Computed values

Q: What does PBE give for monoclinic Nb3MoO8 (space group Cm, #8) (pressurized to 6 GPa)?
A: The V/N is 12.9 Å³/atom.

Q: What does PBEsol give for MnMo2CoGe2 (space group P3m1)?
A: The ⟨dNN⟩ is 2.504 Å, the cell length a is 4.257 Å, the cell parameter along the c axis is 5.185 Å and the mean bond length between the Mo site and its 14 nearest neighbours is 2.781 Å.

Q: What does PBEsol give for rhombohedral BAlNP (space group R3m, #160)?
A: The calculated band gap Eg is 0.62 eV.

Q: What does HSE06@PBE give for Mg2SSe (space group R-3m) (+2.4% biaxial strain in the (11-20) plane)?
A: The calculated band gap Eg is 2.67 eV.

Q: What does PBEsol give for fcc nickel?
A: The DOS within ~0.2 eV of EF is 1.666 states/eV per atom, the average electron speed at the Fermi level is 2.832 10⁵ m/s, the spin polarization near the Fermi level is -80.31 %, the Hill shear modulus is 107.5 GPa, the modulus of elasticity (Hill average) is 278.5 GPa and the c11 is 315.3 GPa.
When it is measured, the shear modulus is 76 GPa (fcc), the Young's modulus is 200 GPa (annealed) and the C11 is 247 GPa (fcc, 300 K).

Q: What does HSE06@PBE give for CdGa2O4 (space group Cc) (on the lattice of PbGa2O4)?
A: The calculated minimum vertical band gap is 2.956 eV.
Measurements on unstrained CdGa2O4 (Fd-3m) find a band gap of 3.5 eV (powder, diffuse reflectance).

Task: estimate the PBEsol result for HfZr2SiO8 (space group R-3m) (on the lattice of HfZr2TiO8).
Answer: ⟨dNN⟩ 2.068 Å and mean bond length between the Si site and its 8 nearest neighbours 2.034 Å

Q: What does MACE-MPA-0+D3(BJ) (machine-learned potential) give for WMoS3Te (space group P3m1) (+1.6% biaxial strain in the (0001) plane)?
A: The E(ε) − E(0) is 7.541 meV per atom and the average in-plane stress (σxx + σyy)/2 (tensile > 0) is 3.795 GPa.

Task: estimate the r2SCAN+D3(BJ) result for Mo3VS8 (space group Imm2) (+1.5% shear strain between [100] and [001]).
Answer: ⟨dNN⟩ 2.371 Å, distance from vanadium to the closest atom in its first coordination shell 2.332 Å and largest V–ligand distance in the first coordination shell 2.359 Å

Task: estimate the LDA result for hexagonal ScInSe3 (space group P6_3/mmc, #194).
Answer: V/N 25.5 Å³/atom

Q: What does PBEsol give for tetragonal ordered W0.5Mo0.5O3 (space group P4cc, #103) (-2% (110) biaxial strain)?
A: The E(ε) − E(0) is 8.392 meV per atom and the average in-plane stress (σxx + σyy)/2 (tensile > 0) is -5.516 GPa.

Task: estimate the PBE result for cubic tantalum mononitride.
Answer: V/N 10.8 Å³/atom
In experiments on TaN (P6/mmm), the volume is 11.31 Å³/atom (diffraction).

Task: estimate the PET-MAD-S 1.6 (machine-learned potential) result for HfTi3O8 (space group P2/m) (-1.2% biaxial strain in the (001) plane).
Answer: V/N 10.8 Å³/atom

Task: estimate the optB88-vdW result for monoclinic TaLi5O5 (space group C2/m, #12) (ε_[100] = -1.6%, uniaxial).
Answer: calculated band gap Eg 3.69 eV

Q: What does HSE06 give for hexagonal titania (space group P6_222, #180)?
A: The calculated band gap Eg is 5.03 eV.
Experiment gives TiO2 (anatase, I41/amd) a band gap of 3.2 eV.

Q: What does PBE give for orthorhombic Al2InN3 (space group Cmc2_1, #36) (biaxially strained by +2% in the (001) plane, cell otherwise fixed)?
A: The electron effective mass m* is 0.23 m_e.